Calculated properties

When rhombohedral Zn2KBO3Cl2 [R32] is calculated with DD-RSH-CAM, the calculated Eg is 8.62 eV. As measured, it has an optical gap of 6.39 eV (UV absorption). We ran HISS on Al6PAs3Sb2 [P3m1] (on the lattice of Ga6PAs3Sb2) and found that its calculated Eg is 1.52 eV. We ran r2SCAN+D3(BJ) on rhombohedral Sn2Pd3S2 [R-3m] and found that its calculated Eg is 0.00 eV. When cubic InY2Mg [Fm-3m] is calculated with DFT-HSE06, the calculated Eg is 0.00 eV. We ran DFT-HSE06 on CuGaTe2 [Cm] and found that its calculated Eg is 0.00 eV. Measurements on CuGaTe2 (chalcopyrite, I-42d) find a band gap of 1.24 eV (direct). When orthorhombic Nb2WTaP4 [Fmm2] (on the lattice of TaWMo2P4) is calculated with DFT-PBEsol, the calculated Eg is 0.00 eV. When hexagonal Li2Ni3Ba [P6/mmm] is calculated with DFT-HSE06, the calculated Eg is 0.00 eV. We ran r2SCAN+D3(BJ) on trigonal BSF [P3m1] (on the lattice of BSeF) and found that its calculated Eg is 4.18 eV. When Ti2Ag4Ni2B [I4/mmm] is calculated with DFT-HSE06, the calculated Eg is 0.00 eV. We ran DFT-HSE06 on hexagonal NiRu2 [P-62m] and found that its calculated Eg is 0.00 eV. When Sc2InN3 [I4/mmm] (at 5 GPa) is calculated with DFT-PBEsol, the calculated Eg is 0.39 eV. We ran DFT-HSE06 on monoclinic CaSr3SiGeO8 [C2] and found that its calculated Eg is 5.40 eV. We ran DD-RSH-CAM on orthorhombic GaAlN2 [Pmc21] and found that its calculated Eg is 5.09 eV. We ran DFT-PBEsol on rhombohedral GaIn6N2As5 [R3m] and found that its calculated Eg is 0.00 eV. When 1T-TiSe2 [P-3m1] (+2.4% uniaxial strain along [1-100]) is calculated with DFT-r2SCAN, the calculated Eg is 0.00 eV. In experiments on unstrained TiSe2 (1T, normal state (1x1x1), P-3m1), the band gap is 0.08 eV (300 K, ARPES). When hexagonal Cu3Ru5 [P-6m2] (on the lattice of Ru5Pt3) is calculated with HSEsol, the calculated Eg is 0.00 eV.